When TaC (Fm-3m) at ambient pressure is measured, the plasma energy is 7.9 eV (fit to optical phase data). Calculations on rock-salt TaC in Fm-3m (at 7.5 GPa) with PBEsol yield a D(E) averaged from about 0.2 eV below to about 0.2 eV above E_F of 0.307 states/eV per atom, an average Fermi velocity of 9.767 10⁵ m/s, an unscreened plasma energy averaged over polarisation directions of 8.404 eV and an orientation-averaged ρλ product of 6.882 10⁻¹⁶ Ω m². With PBE, we obtain for LiGaGe in P6₃mc ((0001) plane strained biaxially by +2%) (remark: doubtful) a D(E) averaged from about 0.2 eV below to about 0.2 eV above E_F of 0.108 states/eV per atom. With r2SCAN, we obtain for tetragonal titanium(II) hydride (ε_biax = +1.6% in the (001) plane, all other strains zero) a D(E) averaged from about 0.2 eV below to about 0.2 eV above E_F of 0.304 states/eV per atom, an average Fermi velocity of 2.995 10⁵ m/s, a strain energy of 3.373 meV/atom and an average in-plane stress (tensile positive) of 5.240 GPa. With vdW-DF, we obtain for Ti₃Nb₃C₄ in P3̄m1 (external pressure of 5 GPa) a D(E) averaged from about 0.2 eV below to about 0.2 eV above E_F of 0.455 states/eV per atom. Calculations on WMo in Cmme with PBE yield a D(E) averaged from about 0.2 eV below to about 0.2 eV above E_F of 0.552 states/eV per atom and an average Fermi velocity of 7.269 10⁵ m/s. Calculations on Ni₄SiGe in P6̄m2 (lattice parameters set to Pd₄SiGe values) with PBEsol yield a D(E) averaged from about 0.2 eV below to about 0.2 eV above E_F of 0.796 states/eV per atom. Calculations on LiMg₂ in P6₃/mmc (+2% uniaxial deformation along [0001]) with PBEsol (remark: doubtful) yield a D(E) averaged from about 0.2 eV below to about 0.2 eV above E_F of 0.388 states/eV per atom. Calculations on C40 vanadium disilicide in P6₂22 (ε_biax = +3% in the (0001) plane, all other strains zero) with PBEsol yield a D(E) averaged from about 0.2 eV below to about 0.2 eV above E_F of 0.570 states/eV per atom, a strain energy of 28.91 meV/atom and an average in-plane stress (tensile positive) of 11.61 GPa. With PBE, we obtain for Cu3Au-type Pt₃Zn a D(E) averaged from about 0.2 eV below to about 0.2 eV above E_F of 0.898 states/eV per atom, an average Fermi velocity of 4.292 10⁵ m/s, an arithmetic mean of the Voigt and Reuss shear moduli of 72.47 GPa, a Hill-averaged Young's modulus of 195.3 GPa, a C11 of 275.8 GPa and a C12 of 183.1 GPa. With r2SCAN, we obtain for CoNi₂Cu₃Sn₂ in Pm (+3% uniaxial deformation along [100]) a D(E) averaged from about 0.2 eV below to about 0.2 eV above E_F of 0.572 states/eV per atom, a strain energy of 4.170 meV/atom and a uniaxial stress (+ tensile, − compressive) of 3.368 GPa. With r²SCAN+rVV10, we obtain for NbWS₂Se₂ in P3m1 a D(E) averaged from about 0.2 eV below to about 0.2 eV above E_F of 0.448 states/eV per atom. In the lab, Fe0.5Ni0.5 (alloy, Fm-3m) shows an ordered moment of 2.54 μB (single crystal, for Fe, 300 K, disordered, neutron scattering). With PBE, we obtain for NiFe in C2/m a D(E) averaged from about 0.2 eV below to about 0.2 eV above E_F of 0.869 states/eV per atom, an average Fermi velocity of 3.031 10⁵ m/s, a spin polarisation of the electronic states near the Fermi level of -62.66 % and a highest spin moment of any atom of 2.628 Bohr magnetons. Calculations on Ir₃In in Pm3̄m with rev-vdW-DF2 yield a D(E) averaged from about 0.2 eV below to about 0.2 eV above E_F of 1.067 states/eV per atom, an arithmetic mean of the Voigt and Reuss shear moduli of 88.93 GPa, a Hill-averaged Young's modulus of 239.3 GPa, a C11 of 325.4 GPa, a C12 of 224.9 GPa and a C44 of 130.4 GPa. With LDA, we obtain for rock-salt vanadium(IV) carbide in Fm3̄m a D(E) averaged from about 0.2 eV below to about 0.2 eV above E_F of 0.547 states/eV per atom and an average Fermi velocity of 4.786 10⁵ m/s. With vdW-DF-cx, we obtain for alpha-ThSi2-type calcium disilicide a D(E) averaged from about 0.2 eV below to about 0.2 eV above E_F of 0.267 states/eV per atom. Calculations on NaSrTa₂O₆ in Cmmm with r2SCAN yield a D(E) averaged from about 0.2 eV below to about 0.2 eV above E_F of 0.176 states/eV per atom.